Computed values

Crystal	Symmetry	System	Theory	Computed band-gap energy [eV]	measured
cobalt nickel silicide (Co3Ni2Si10)	#71	-1.5% biaxial strain in the (001) plane	LAK	0.00	-
hexagonal lanthanum oxide	-	+1.6% biaxial strain in the (0001) plane	GW (G₀W₀@PBE)	4.97	unstrained La2O3 (P-3m1): band gap 6.0 eV (indirect, approximate)
titanium hafnium silicide (TiHfSi)	#194	+1.2% biaxial strain in the (0001) plane	r2SCAN meta-GGA	0.00	-
lanthanum scandium gallium oxide (La2ScGaO6)	#225	-	DFT (PBEsol)	3.03	-
lutetium scandium aluminum nitride (LuScAlN3)	#44	-	r2SCAN meta-GGA	0.75	-
CuPt-ordered In2SbAs	-	+1.2% biaxial strain in the (0001) plane	DFT (PBEsol)	0.00	InAs0.50Sb0.50 (alloy, zinc blende, F-43m): band gap 0.11 eV (film, 5 K, magneto-infrared transmission)
PbSnF4 (lead tin fluoride)	#20	+1% biaxial strain in the (010) plane	SCAN	3.50	unstrained PbSnF4 (fluorite, Fm-3m): band gap 3.5 eV (quenched to room temperature)
Mg5Hg intermetallic	#10	-	LDA (VWN)	0.00	-